Calculations on an ultrathin sheet of trigonal GeSSe (space group P3m1) (2-layer stack) with HSE06 hybrid DFT yield a theoretical direct gap Eg,dir of 1.245 eV.

With r²SCAN+D3(BJ), we obtain for an ultrathin sheet of β-InSe (space group P6_3/mmc) (1 layer thick) a theoretical direct gap Eg,dir of 2.166 eV. In experiments on bulk InSe (P63/mmc), the band gap is 1.28 eV.

With DFT (PBE), we obtain for the (11-20) surface of InGa2As2Sb (space group P3m1) (8.5 Å film) a theoretical direct gap Eg,dir of 0.796 eV.

With PBE+D3, we obtain for tetragonal In2GaP3(100) surface (space group I-4m2) (t_film = 8.2 Å) a theoretical direct gap Eg,dir of 1.375 eV.

Calculations on rhombohedral RbO3Cl(11-20) surface (space group R3m) (t_film = 9.1 Å) with HSE06@PBE yield a theoretical direct gap Eg,dir of 6.658 eV.

With DFT (PBEsol), we obtain for tetragonal SnF2(001) surface (space group P4_12_12) (t_film = 8.5 Å) a theoretical direct gap Eg,dir of 4.335 eV.

Calculations on rocksalt BaO (space group Fm-3m) with DFT-LDA yield a theoretical direct gap Eg,dir of 1.874 eV. Measurements on BaO (Fm-3m) find a smallest direct gap of 3.98 eV (NaCl type, single crystal, 2 K, direct gap at X point).

With HSE06 hybrid DFT, we obtain for the (010) surface of TiO2 (space group Pnma) (3.8 Å film) a theoretical direct gap Eg,dir of 5.247 eV. As measured, bulk TiO2 (anatase, I41/amd) has a smallest direct gap of 3.5 eV.